Simulation summary

crystal  symmetry  method  mean atomic volume [Å³ per atom]  measured
BaZn2Sb2  Pnma  r2SCAN+rVV10  27.4  -
triclinic CuCd$_{2}$V$_{2}$O$_{8}$  P$\bar{1}$  r²SCAN  13.1  -
Ba(AsF6)2  P1  r2SCAN+rVV10  14.1  -
trigonal LaCrWO$_{6}$  P$\bar{3}$1c  r2SCAN+U  13.3  -
BaAu4Al  C2/m  r²SCAN  23.0  -
CuScSb2S5  Cmc21  r2SCAN+rVV10  22.0  -
monoclinic Y$_{4}$FeAg  C2/c  r²SCAN  26.6  -
monoclinic Cs$_{3}$RbCu$_{2}$As$_{2}$  Pm  r2SCAN+rVV10  32.9  -
Na4Ce3NpS8  R-3m  r²SCAN  24.7  -
ScCr2S4  Imma  r²SCAN  18.5  -
cubic K$_{2}$LuIO$_{6}$  Fm$\bar{3}$m  r²SCAN  13.5  -
orthorhombic VRh$_{4}$Pt  Cmmm  r²SCAN  13.8  -
hexagonal CoV$_{3}$S$_{6}$  P6$_{3}$22  r²SCAN  15.7  -
cubic Pt$_{2}$AgSn  Fm$\bar{3}$m  r²SCAN  16.9  -
monoclinic Ba$_{3}$AgTa$_{2}$O$_{9}$  C2/m  r²SCAN  14.5  -
K6Si2O7  P21/c  r²SCAN  16.9  volume = 17.05 Å³/atom (diffraction)
ScZrPd3  C2/m  r²SCAN  17.4  -
Li2MgVO4  P2/m  r2SCAN+U  8.8  -
cubic RhZr$_{6}$Br$_{15}$  Im$\bar{3}$m  r2SCAN+rVV10  28.3  -
Ca4Au5Ga3  Cm  r²SCAN  21.6  -
tetragonal Ni$_{12}$GaSb$_{3}$  P4/mmm  r²SCAN  12.2  -
orthorhombic NbMnB$_{4}$  Pbam  r²SCAN  8.5  -
Mg5Hf3  P4/mmm  r²SCAN  22.4  -
triclinic CsH$_{2}$I$_{3}$  P$\bar{1}$  r2SCAN+rVV10  34.6  -
tetragonal MgMoSn$_{4}$  I4/mcm  r²SCAN  22.9  -
ZrTi2Ni3PdAs4  Pm  r²SCAN  15.5  -
V2RhPd5  Pbam  r²SCAN  14.4  -
orthorhombic YVO$_{3}$  Imma  r2SCAN+U  11.4  YVO3 (Pnma): volume = 11.14 Å³/atom (diffraction)
monoclinic Sb$_{3}$Te$_{2}$S$_{8}$  C2/m  r2SCAN+rVV10  26.5  -
triclinic C$_{16}$H$_{12}$N$_{8}$S$_{2}$  P$\bar{1}$  r2SCAN+rVV10  10.1  volume = 10.72 Å³/atom (153 K, diffraction)
triclinic C$_{20}$H$_{24}$Cl$_{4}$N$_{2}$O$_{4}$Pd  P$\bar{1}$  r2SCAN+rVV10  10.0  -
Ca2PbHgCl8  P2/m  r2SCAN+rVV10  27.9  -